Simulation summary

Calculations on cubic aluminium nitride (AlN) [Fm-3m, #225] with SevenNet-0 (machine-learned potential) yield a longitudinal sound velocity v_l (polycrystalline) of 10.77 km/s, a transverse acoustic velocity v_T in polycrystalline form of 6.085 km/s and a Debye temperature from elastic constants of 991.7 K. Experiment gives AlN (P63mc) a longitudinal speed of sound of 11.27 km/s, a transverse speed of sound of 6.27 km/s (ceramic, density 3.23 g/cm3) and a Debye temperature of 950 K.
With DFT-PBE, we obtain for zinc-blende Si0.5Ge0.5 [F-43m, #216] a longitudinal sound velocity v_l (polycrystalline) of 6.261 km/s, a transverse acoustic velocity v_T in polycrystalline form of 3.823 km/s and a Debye temperature from elastic constants of 447.8 K.
With PBEsol+D3(BJ), we obtain for K2AlInTe4 [I-42m] a longitudinal sound velocity v_l (polycrystalline) of 3.115 km/s, a transverse acoustic velocity v_T in polycrystalline form of 1.851 km/s and a Debye temperature from elastic constants of 196.9 K.
With PBE+D4, we obtain for rock-salt caesium bromide a longitudinal sound velocity v_l (polycrystalline) of 2.266 km/s, a transverse acoustic velocity v_T in polycrystalline form of 1.209 km/s and a Debye temperature from elastic constants of 110.2 K. Experiment gives CsBr (CsCl structure, Pm-3m) a longitudinal speed of sound of 2.464 km/s (polycrystal, derived from elastic constants and density, VRH average). Experiment gives CsBr (CsCl type, Pm-3m) a transverse speed of sound of 1.413 km/s (single crystal, 286 K, Hill average of single-crystal constants, ultrasonic pulse) and a Debye temperature of 137.2 K (single crystal, 286 K, from elastic constants, Hill average of single-crystal constants, ultrasonic pulse).
With PET-MAD-S 1.6 (machine-learned potential), we obtain for monoclinic ordered In0.2Ga0.2Al0.6Sb [Cm, #8] a longitudinal sound velocity v_l (polycrystalline) of 4.155 km/s, a transverse acoustic velocity v_T in polycrystalline form of 2.307 km/s and a Debye temperature from elastic constants of 245.1 K.
Calculations on gallium monophosphide (GaP) with DFT-PBE yield a longitudinal sound velocity v_l (polycrystalline) of 6.068 km/s, a transverse acoustic velocity v_T in polycrystalline form of 3.538 km/s and a Debye temperature from elastic constants of 421.5 K. In experiments on it, the longitudinal speed of sound is 6.32 km/s (298 K), the transverse speed of sound is 3.75 km/s and the Debye temperature is 460 K (zincblende, 300 K).
Calculations on cubic BaSnO3 [Pm-3m] with DFT-PBE yield a longitudinal sound velocity v_l (polycrystalline) of 6.034 km/s, a transverse acoustic velocity v_T in polycrystalline form of 3.575 km/s and a Debye temperature from elastic constants of 482.4 K. In the lab, it shows a longitudinal speed of sound of 6.373 km/s (polycrystal, 95% dense, ultrasonic pulse-echo), a transverse speed of sound of 3333 m/s (cubic, single crystal, 298 K, flux-grown) and a Debye temperature of 497 K (single crystal, calorimetric, flux-grown, undoped).
Calculations on zinc-blende Si0.5Sn0.5 with DFT-r2SCAN yield a longitudinal sound velocity v_l (polycrystalline) of 5.189 km/s, a transverse acoustic velocity v_T in polycrystalline form of 3.059 km/s and a Debye temperature from elastic constants of 334.8 K.
With DFT-PBE, we obtain for B1 lead monosulfide a longitudinal sound velocity v_l (polycrystalline) of 3.575 km/s, a transverse acoustic velocity v_T in polycrystalline form of 2.034 km/s and a Debye temperature from elastic constants of 224.2 K. In experiments on it, the longitudinal speed of sound is 3.649 km/s (295 K, Voigt-Reuss-Hill average of measured elastic constants), the transverse speed of sound is 1910 m/s, or 1.91 km/s (NaCl type) and the Debye temperature is 225 K (cubic NaCl, calorimetric, three-dimensional Debye fit, 50 K to room temperature).
With DFT-r2SCAN, we obtain for 3C-germanium carbide a longitudinal sound velocity v_l (polycrystalline) of 8.369 km/s, a transverse acoustic velocity v_T in polycrystalline form of 5.230 km/s and a Debye temperature from elastic constants of 747.6 K.
With MACE-MPA-0+D3(BJ) (machine-learned potential), we obtain for monoclinic In2Ga3AlSb2As4 [Cm, #8] a longitudinal sound velocity v_l (polycrystalline) of 4.237 km/s, a transverse acoustic velocity v_T in polycrystalline form of 2.239 km/s and a Debye temperature from elastic constants of 249.7 K.
With r²SCAN+D3(BJ), we obtain for cubic boron monoarsenide [F-43m, #216] a longitudinal sound velocity v_l (polycrystalline) of 7.942 km/s, a transverse acoustic velocity v_T in polycrystalline form of 5.151 km/s and a Debye temperature from elastic constants of 705.8 K. Measurements on it find a Debye temperature of 800 K (zincblende).
Calculations on Al6As3PSb2 [C2] with PET-OMat-S (machine-learned potential) yield a longitudinal sound velocity v_l (polycrystalline) of 5.467 km/s, a transverse acoustic velocity v_T in polycrystalline form of 3.099 km/s and a Debye temperature from elastic constants of 350.2 K.
Calculations on cubic ordered LiZnSb0.75P0.25 [P-43m, #215] with DFT-PBEsol yield a longitudinal sound velocity v_l (polycrystalline) of 4.423 km/s, a transverse acoustic velocity v_T in polycrystalline form of 2.614 km/s and a Debye temperature from elastic constants of 320.9 K.
With DFT-PBEsol, we obtain for Al2TaNbO8 [Cm] a longitudinal sound velocity v_l (polycrystalline) of 7.431 km/s, a transverse acoustic velocity v_T in polycrystalline form of 3.861 km/s and a Debye temperature from elastic constants of 565.6 K.
Calculations on cubic ordered Zn0.75Cd0.25Se [P-43m, #215] with DFT-PBEsol yield a longitudinal sound velocity v_l (polycrystalline) of 4.177 km/s, a transverse acoustic velocity v_T in polycrystalline form of 1.907 km/s and a Debye temperature from elastic constants of 222.9 K.
With MACE-MPA-0 (machine-learned potential), we obtain for inverse perovskite Ca3SnO a longitudinal sound velocity v_l (polycrystalline) of 5.723 km/s, a transverse acoustic velocity v_T in polycrystalline form of 3.480 km/s and a Debye temperature from elastic constants of 402.0 K.
With DFT (LDA), we obtain for Cu2O [Pn-3m] a longitudinal sound velocity v_l (polycrystalline) of 4.842 km/s, a transverse acoustic velocity v_T in polycrystalline form of 0.854 km/s and a Debye temperature from elastic constants of 126.8 K. Measurements on it find a longitudinal speed of sound of 4.5 km/s (single crystal) and a Debye temperature of 187.8 K (cubic, single crystal, 293 K, from elastic constants, from Hill average of single-crystal elastic constants, ultrasonic pulse).
Calculations on cadmium(II) telluride (CdTe) with RPBE yield a longitudinal sound velocity v_l (polycrystalline) of 3.022 km/s, a transverse acoustic velocity v_T in polycrystalline form of 1.568 km/s and a Debye temperature from elastic constants of 155.5 K. When CdTe (F-43m) is measured, the longitudinal speed of sound is 3.35 km/s (zincblende), the transverse speed of sound is 1.7 km/s (zincblende, 300 K) and the Debye temperature is 164 K (sphalerite, 0 K).
Calculations on tetragonal ordered PbMo0.5W0.5O4 [I-4, #82] with DFT-PBE yield a longitudinal sound velocity v_l (polycrystalline) of 3.627 km/s, a transverse acoustic velocity v_T in polycrystalline form of 1.775 km/s and a Debye temperature from elastic constants of 237.4 K.
Calculations on monoclinic In4AlGaPAs5 [Cm, #8] with SevenNet-l3i5 (machine-learned potential) yield a longitudinal sound velocity v_l (polycrystalline) of 4.257 km/s, a transverse acoustic velocity v_T in polycrystalline form of 2.297 km/s and a Debye temperature from elastic constants of 254.3 K.
With PET-OMat-S (machine-learned potential), we obtain for rock-salt zirconium(III) nitride a longitudinal sound velocity v_l (polycrystalline) of 7.554 km/s, a transverse acoustic velocity v_T in polycrystalline form of 4.234 km/s and a Debye temperature from elastic constants of 610.5 K. As measured, ZrN (Fm-3m) has a Debye temperature of 515 K (calorimetric, heat capacity).
With MACE-MPA-0 (machine-learned potential), we obtain for monoclinic ordered In0.5Ga0.5AlPN [Pm, #6] a longitudinal sound velocity v_l (polycrystalline) of 6.063 km/s, a transverse acoustic velocity v_T in polycrystalline form of 3.049 km/s and a Debye temperature from elastic constants of 402.1 K.
With DFT-PBE, we obtain for monoclinic YLuTa2O8 [P2, #3] a longitudinal sound velocity v_l (polycrystalline) of 4.311 km/s, a transverse acoustic velocity v_T in polycrystalline form of 2.463 km/s and a Debye temperature from elastic constants of 351.0 K.